Calculations on Mo4S3Se5 [Pm] (+0.5% uniaxial strain along [100]) with PET-OMAD-S+D3(BJ) (machine-learned potential) yield an energy relative to the unstrained cell of 0.257 meV/atom and a uniaxial stress, positive in tension of 0.915 GPa. Calculations on monoclinic Cu<sub>2</sub>GaInO<sub>4</sub> [P2/m, no. 10] with DFT-LDA yield a lowest optical phonon at the zone centre (negative if imaginary) of 40.46 cm⁻¹. With GGA-PBEsol, we obtain for hexagonal ReSSe [P6<sub>3</sub>mc, no. 186] (remark: doubtful: it includes the strain energy of another functional's geometry) a formation energy of -0.25 eV/atom. With GGA-PBE, we obtain for TeO2 [P42/mnm] a volume of 14.8 Å³/atom. When TeO2 (P42/mnm) is measured, the volume is 14.50 Å³/atom (diffraction). With LDA (VWN), we obtain for HgBr2 [P42/nmc] a theoretical smallest direct gap of 1.067 eV. When HgBr2 (Cmc21) is measured, the band gap is 3.6 eV (diffuse reflectance). Calculations on trigonal ordered SnS<sub>0.5</sub>Se<sub>1.5</sub> [P3m1, no. 156] (-0.75% (0001) biaxial strain) with PET-OMat-S+D3(BJ) (machine-learned potential) yield an energy relative to the unstrained cell of 1.040 meV/atom and a mean in-plane stress, positive in tension of -0.913 GPa. Calculations on InGaAlN3 [Cm] with SCAN yield a hole mass (harmonic mean over directions) of 0.518 m_e. Calculations on tetragonal NaAlH<sub>4</sub> (sodium tetrahydroaluminate) [I4<sub>1</sub>/a, no. 88] (-1.5% (001) biaxial strain) with PBE+D3 yield a theoretical smallest direct gap of 4.768 eV. With GGA-PBE, we obtain for zinc-blende aluminum monophosphide [F-43m, no. 216] a static dielectric constant of 10.4. Measurements on AlP (F-43m) find a static permittivity of 9.8 (zincblende, 298 K). Calculations on monoclinic LuO<sub>7</sub>ScSi<sub>2</sub> [C2, no. 5] with GGA-PBEsol yield a bulk modulus of 160 GPa. Calculations on tetragonal HfRu<sub>2</sub>Y [P4/mmm, no. 123] (-1.2% (001) biaxial strain) with GGA-PBEsol yield a theoretical band gap of 0.00 eV. Calculations on cubic AgAuPd<sub>2</sub> [Fm-3m, no. 225] (lattice parameters set to Pd<sub>2</sub>AuIn values) with RPBE (remark: doubtful) yield a density of states within about 0.2 eV of the Fermi level of 0.514 states/eV per atom and a mean Fermi velocity of 3.429 10⁵ m/s.